| Compound | Symmetry | System | experiment | Theory | Remark | Result |
|---|---|---|---|---|---|---|
| NiCo2Fe3 | Cmmm, orthorhombic | (100) face, t_film = 3.9 Å | - | GGA-PBE | - | mean nearest-neighbor separation 2.400 Å; extent of the slab's atomic coordinates along the surface normal 2.043 Å; shortest nearest-neighbor distance 2.388 Å |
| SnSSe | Cm, monoclinic | Sb_Se (site 4 of 4), site fraction 1/8 | - | rev-vdW-DF2 | - | calculated energy gap between occupied and unoccupied states 0.000 eV |
| CuAu-ordered In0.5Ga0.5P | - | - | In0.5Ga0.5P (phase not stated): band gap 1.83 eV (p-type) | PBE0@PBE | - | calculated band gap 2.4 eV |
| Zn2PI | P3m1, trigonal | (11-20) face, t_film = 6.1 Å | - | GGA-PBEsol | - | CBM depth below vacuum 3.5 eV |
| α-argentic fluoride | - | - | - | revPBE+D3(BJ) | - | electronic DOS in a window of about ±0.4 eV centered on the Fermi energy 0.537 states/eV per atom |
| ordered Zr0.5Ti0.5O2 | Pmn21, orthorhombic | - | ZrTiO4 (alloy, Pbcn): formation enthalpy -2024 kJ/mol (298.15 K, oxide-melt solution calorimetry) | GGA-PBEsol | doubtful: it includes the strain energy of another functional's geometry | heat of formation -3.2 eV/atom |
| LiYNCl | R3m | (11-20) surface, 7.0 Å film | - | GGA-PBEsol | - | ionisation energy 3.7 eV |
| Pb3S2Se | P-3m1, trigonal | (11-20) face, t_film = 6.3 Å | - | GGA-PBEsol | - | specific surface energy 0.6 J m-2 |
| VGe2Sb | R3m, rhombohedral | (11-20) face, t_film = 3.6 Å | - | GGA-PBEsol | - | CBM depth below vacuum 4.5 eV |
| TaZr2C3 | I4/mmm, tetragonal | - | - | GGA-PBE | - | electronic DOS in a window of about ±0.2 eV centered on the Fermi energy 0.238 states/eV per atom |
| MoNbS2Se2 | P3m1, trigonal | O_i⁰, -0.8% biaxial strain in the (0001) plane, 24-atom supercell | - | GGA-PBE | - | electronic DOS in a window of about ±0.4 eV centered on the Fermi energy 0.235 states/eV per atom |
| CsCl-type CdSr | - | N_i⁰, 32-atom supercell | - | PBE+D3(BJ) | - | electronic DOS in a window of about ±0.4 eV centered on the Fermi energy 0.701 states/eV per atom |